First-principles data

DFT-PBEsol run on B-doped wurtzite AlN with B on 8.33% of cation sites, (0001) film, +1% epitaxial strain, one Al₄₄B₄N₄₈ SQS supercell (remark: not checked against measurements) finished: lattice constant a = 3.100 angstrom, lattice parameter c = 4.884 angstrom
DFT (LDA) run on superlattice of alternating rutile TiO₂ and GeO₂ layers in the (001) orientation, fully relaxed P-421m cell, repeat of 2 + 2 cation layers, referred to ideal rutile axes, a no longer than b (remark: not checked against measurements) finished: a = 4.454 angstrom, unit cell parameter b = 4.454 angstrom, c = 2.919 angstrom, formula unit volume V_fu = 28.95 Å3
DFT (LDA) run on La-doped wurtzite AlN with La on 8.33% of cation sites, (0001) film, +3% epitaxial strain, one Al₄₄La₄N₄₈ SQS supercell (remark: not checked against measurements) finished: lattice constant a = 3.256 angstrom, lattice parameter c = 4.925 angstrom
DFT (LDA) run on zinc-blende-type Al₀.₇₅Sc₀.₂₅N alloyed with Si, with cation-site fractions of 12.5% Si and 4.17% compensating vacancies, zero external stress, random alloy modelled by one Al₂₈Sc₁₂Si₆N₄₈ SQS (remark: not checked against measurements) finished: lattice constant a = 4.438 angstrom
DFT-r2SCAN run on cubic Li1 Pd2 Sn1 (space group No. 225) (remark: the lattice has imaginary phonons at 295 K in one or more functionals) finished: a = 6.294 angstrom; vs observed: a = 6.264 Å (Heusler L21, 300 K, powder XRD)
DFT (LDA) run on rutile-structured TiO₂ with 1 magnesium substituted for titanium and 1 missing oxygen atom per 8 formula units, epitaxial (110) film at a biaxial strain of -2%, most stable of the arrangements tested, Cm phase, in the ideal rutile frame with a ≤ b (remark: not checked against measurements; for one orientation of the dopants) finished: a = 4.551 angstrom, unit cell parameter b = 4.551 angstrom, c = 2.893 angstrom, formula unit volume V_fu = 29.91 Å3, greatest deviation of any interaxial angle from 90° = 3.4 degrees
DFT-PBEsol run on layered hexagonal AlN doped with 4.17 cat% Y, held flat, zero external stress, random alloy modelled by one Al₄₆Y₂N₄₈ SQS (remark: not checked against measurements) finished: lattice constant a = 3.331 angstrom, lattice parameter c = 4.191 angstrom
DFT-PBEsol run on wurtzite-structure GaN containing 8.33 at.% zinc and 8.33 at.% titanium relative to total cations, zero external stress, random alloy modelled by one Ga₄₀Zn₄Ti₄N₄₈ SQS (remark: not checked against measurements) finished: lattice constant a = 3.199 angstrom, lattice parameter c = 5.182 angstrom
DFT-PBEsol run on Y/F co-doped CaTiO₃ perovskite (1 Y replacing Ti and 1 F replacing O per 8 f.u.), most stable configuration found, fully relaxed, P1 symmetry, pseudocubic a ≤ b ≤ c (remark: not checked against measurements) finished: a = 3.849 angstrom, unit cell parameter b = 3.850 angstrom, c = 3.872 angstrom, formula unit volume V_fu = 57.35 Å3, mean interoctahedral B–X–B bond angle = 150.3 degrees, greatest deviation of any interaxial angle from 90° = 1.4 degrees
DFT-r2SCAN run on SrPt3Al2 (space group P6/mmm) finished: a = 5.693 angstrom, c = 3.899 angstrom; vs observed: a = 5.663, c = 3.894 Å (293 K, diffraction)
DFT-r2SCAN run on rock salt Al0.83Sc0.17N with compensating vacancies on 2.08% of the cation sites and compensating vacancies on 2.08% of the N sites, zero external stress, random alloy modelled by one Al₃₉Sc₈N₄₇ SQS finished: lattice constant a = 4.141 angstrom
RPBE run on Ca (space group Im-3m) (remark: the lattice has imaginary phonons at 295 K in one or more functionals) finished: a = 4.4644 angstrom; vs observed: a = 4.477 Å (bcc, high-temperature form, stable above 428 C)
DFT (LDA) run on (Be + Ta)-doped rutile TiO₂ (8-f.u. cell, Ti sites substituted with 1 Be and 2 Ta), space group Cm, lowest-energy configuration sampled, fully relaxed at zero pressure, a ≤ b in the parent rutile frame (remark: not checked against measurements; the rutile cell is partly reconstructed) finished: a = 4.574 angstrom, unit cell parameter b = 4.697 angstrom, c = 2.914 angstrom, formula unit volume V_fu = 31.30 Å3
DFT-r2SCAN run on rhombohedral B6 Ba1 Ni12 (space group No. 166) finished: a-axis length of the hexagonal cell = 9.625 angstrom, c (hexagonal axes) = 7.387 angstrom
r²SCAN+rVV10 run on Ca₂TiO₄ (Ruddlesden-Popper), (001)-oriented film under +2% biaxial strain, space group P42/ncm, axes of the ideal Ruddlesden-Popper cell with a ≤ b (remark: not checked against measurements) finished: a = 3.878 angstrom, unit cell parameter b = 3.878 angstrom, c = 11.538 angstrom, formula unit volume V_fu = 86.76 Å3, mean interoctahedral B–X–B bond angle = 169.8 degrees
DFT-r2SCAN run on tetragonal As1 In2 Pt8 (space group No. 123) finished: a = 4.007 angstrom, c = 11.191 angstrom; vs observed: a = 3.987, c = 11.079 Å (tetragonal)
DFT-PBEsol run on rutile TiO2 with 1 Al for Ti and 1 Ta for Ti in 8 formula units, lowest arrangement found, (110) film at +2% biaxial strain, space group P1, the ideal rutile cell's axes a ≤ b (remark: not checked against measurements; for one orientation of the dopants) finished: a = 4.614 angstrom, unit cell parameter b = 4.617 angstrom, c = 3.008 angstrom, formula unit volume V_fu = 32.02 Å3, greatest deviation of any interaxial angle from 90° = 2.0 degrees
DFT-PBEsol run on Ni-doped polar orthorhombic HfO₂ (Pca2₁) with Ni on 9.38% of cation sites and charge-compensating vacancies on 4.69% of O sites, zero external stress, random alloy modelled by one Hf₂₉Ni₃O₆₁ SQS (remark: not checked against measurements) finished: lattice constant a = 5.195 angstrom, b-axis lattice parameter = 5.009 angstrom, lattice parameter c = 5.042 angstrom
DFT-r2SCAN run on tetragonal SrSi₂ finished: a = 4.448 angstrom, c = 13.817 angstrom; vs observed: a = 4.438, c = 13.83 Å (α-ThSi2 type, high-pressure high-temperature synthesised form, X-ray diffraction)
DFT-r2SCAN run on rocksalt LaSb (space group No. 225) (remark: without dispersion, so weakly bound layers or chains may lie too far apart) finished: a = 6.564 angstrom; vs observed: a = 6.49 Å (rock salt)
DFT (LDA) run on anatase TiO2 with 2 Si for Ti in 8 formula units, one quasi-random cell, stress-free, space group C2/m, the ideal anatase cell's axes a ≤ b (remark: not checked against measurements) finished: a = 3.670 angstrom, unit cell parameter b = 3.671 angstrom, c = 9.263 angstrom, formula unit volume V_fu = 31.19 Å3, greatest deviation of any interaxial angle from 90° = 0.1 degrees
DFT-r2SCAN run on hexagonal Rh1 Si3 Y2 (space group No. 194) finished: a = 8.137 angstrom, c = 7.968 angstrom; vs observed: a = 8.086, c = 7.829 Å
DFT-r2SCAN run on layered hexagonal (held flat) GaN with Lu on 41.7% of the cation sites, stress-free, one quasi-random Ga28Lu20N48 cell (remark: not checked against measurements) finished: lattice constant a = 3.577 angstrom, lattice parameter c = 4.697 angstrom
DFT-PBEsol run on polar orthorhombic ZrO₂ (space group Pca2_1) with 6.25% of the cations replaced by La and 6.25% by Ta, (001) film, -2% epitaxial strain, one Zr₂₈La₂Ta₂O₆₄ SQS supercell (remark: not checked against measurements) finished: lattice constant a = 5.171 angstrom, b-axis lattice parameter = 4.984 angstrom, lattice parameter c = 5.180 angstrom